{"compound": "Hf2MoPd", "space_group": "Fm-3m", "method": "DFT-r2SCAN", "unit-cell parameter a [Å]": 6.584, "crystal density [g/cc]": 13.02, "average distance from each atom to its closest neighbor [Å]": 2.851}
{"compound": "ZnS", "space_group": "No. 186", "system": "at p = 10 GPa", "method": "r²SCAN+D3(BJ)", "average high-frequency dielectric constant": 5.481, "directionally averaged long-wavelength refractive index": 2.341, "birefringence (ne − no)": 0.004, "experimental value": "ZnS (F-43m) at ambient pressure: refractive index 2.37 (at 589 nm); ZnS (wurtzite, P63mc) at ambient pressure: size of the birefringence 0.004 (single crystal, at 1400 nm); ZnS (zincblende, F-43m) at ambient pressure: electronic permittivity 5.35"}